Crystal, Space group, experimental value, Theory, Compression modulus [GPa]
bismuth scandium sulfide BiScS3, "P2_1/m, monoclinic", -, r²SCAN+rVV10, 38
Ag7TlSe, I4/mmm, -, r²SCAN+rVV10, 67
Zr2Ir, I4/mcm, -, r²SCAN, 140
bismuth tin sulfide Bi2SnS4, "Pnma, orthorhombic", -, r²SCAN, 21
Ba2BiCdO6, Fm-3m, -, r²SCAN, 112
neodymium indium oxide (NdInO3), "P6_3cm, hexagonal", -, r²SCAN+rVV10, 152
Na8CaPd, Cmcm, -, r²SCAN, 10
strontium bismuth sulfide SrBi6S4, "R-3m, rhombohedral", -, r²SCAN, 29
strontium pernitride (SrN2), "I4/mmm, tetragonal", "bulk modulus = 78 GPa (298 K, synchrotron powder XRD in a diamond-anvil cell)", r²SCAN, 75
Zr8C2N3, "C2/m, monoclinic", -, r²SCAN, 181
ScSbTe, "P4/nmm, tetragonal", -, r²SCAN, 68
Fe2Al2As2O9, Pbam, -, r²SCAN+U, 109
MgCo6GaGe5, P-6m2, -, r²SCAN, 141
Tl2Zn3S4, Ibam, -, r²SCAN, 37
zinc gallium fluoride ZnGaF5, "P-1, triclinic", -, r²SCAN, 72
Hf3C2N, "P-3m1, trigonal", -, r²SCAN, 256
Fe2P-type Pd2Ge, -, -, r²SCAN, 168
Zn2ZrMo4N8, P2/m, -, r²SCAN, 267
indium tin telluride In4SnTe4, "I-4, tetragonal", -, r²SCAN+rVV10, 27
AlMoO4, C2/m, -, r²SCAN, 257
V2CuLi6O6F3, "P-1, triclinic", -, r²SCAN+U, 106
VCrB2, Amm2, -, r²SCAN, 303
stannous sulfide (SnS), "R3m, rhombohedral", "SnS (Pnma): bulk modulus = 38.68 GPa (polycrystal, 97% dense, ultrasonic speeds)", r²SCAN+rVV10, 39
DyMg7 intermetallic, "Cmcm, orthorhombic", -, r²SCAN, 40